DFT results

Formula  Symmetry  Case  Method  Remark  Mean atomic volume [Å3/atom]  experiment
AuInSn2  P4mm  -  r2SCAN-L  -  24.5  -
AsPbTi2Zr2  I4mm  -  HSE06  -  19.4  -
Ni2PdTi2  C2/m  -  SOGGA11  -  14.5  -
CdHgZn2S4  Cm  -1.5% uniaxial strain along [010]  PBEsol  -  21.8  -
ordered InP0.5Sb0.5  R3m  -  PBEsol  -  29.8  -
beta-Li3N  P63/mmc  -  PBEsol  -  8.4  Li3N (P6/mmm): volume = 11.36 Å³/atom (diffraction)
ScTi  P-3m1  superlattice, 4/4 stacking  LDA  doubtful  19.0  -
Ti2C  P-3m1  -  LAK  -  13.6  -
CuGa3P2S2  P-4m2  -  r²SCAN  -  19.4  -
Br5CsMgRb2  Immm  (100)-plane biaxial strain: -1.5%  r2SCAN+D3(BJ)  -  35.6  -
AuAlSe2  I-42d  -  r2SCAN+D3(BJ)  -  23.8  -
C2GeSiW4  P-6m2  -  TM  -  12.9  -
cubic perovskite BaO3Ti  -  -  rigid-ion Morse (force field)  -  12.8  volume = 12.87 Å³/atom (diffraction)
GaAlN2  R3m  at 4 GPa  PBEsol  -  10.7  -
Ag3PS4  P-43m  -  r²SCAN  -  21.8  Ag3PS4 (Pmn21): volume = 21.32 Å³/atom (diffraction)
Nb3Se2Te4  P3m1  -  r2SCAN+rVV10+SOC  -  26.3  -